## RbKCoO3 (Ama2), element: Co
PBEsol+U+V (U and V by linear response) results
band gap calculated with PBEsol+U+V: 2.63 eV

## ZnFeOCl3 (Pmm2), element: Fe
PBEsol+U+V (U and V by linear response) results
band gap calculated with PBEsol+U+V: 2.42 eV

## FeCO3 (C2/c)
PBEsol+U+V (U and V by linear response) results
band gap calculated with PBEsol+U+V: 4.40 eV

## AgMn2FeSe4 (I-42m), element: Fe
PBEsol+U+V (U and V by linear response) results
band gap calculated with PBEsol+U+V: 1.01 eV

## CaNiO2 (Fd-3m), element: Ni
PBEsol+U+V (U and V by linear response) results
band gap calculated with PBEsol+U+V: 3.39 eV

## β-Cr2P2O7
PBEsol+U+V (U and V by linear response) results
band gap calculated with PBEsol+U+V: 4.46 eV

## LiFeO2 (I-42d), element: Fe
PBEsol+U+V (U and V by linear response) results
band gap calculated with PBEsol+U+V: 4.02 eV

## CaFeF5 (C2/c)
PBEsol+U+V (U and V by linear response) results
band gap calculated with PBEsol+U+V: 4.18 eV

## Co2SiO4 (I-42d), element: Co
PBEsol+U+V (U and V by linear response) results
band gap calculated with PBEsol+U+V: 3.35 eV

## VReCl6 (P-31m), element: Re
PBEsol+U+V (U and V by linear response) results
band gap calculated with PBEsol+U+V: 2.11 eV

## perovskite YTiO3, element: Ti
PBEsol+U+V (U and V by linear response) results
band gap calculated with PBEsol+U+V: 3.40 eV
experiment: band gap = 0.6 eV (single crystal, 4 K, absorption onset)

## SrCrCl4 (I4/mcm), element: Cr
PBEsol+U+V (U and V by linear response) results
band gap calculated with PBEsol+U+V: 3.85 eV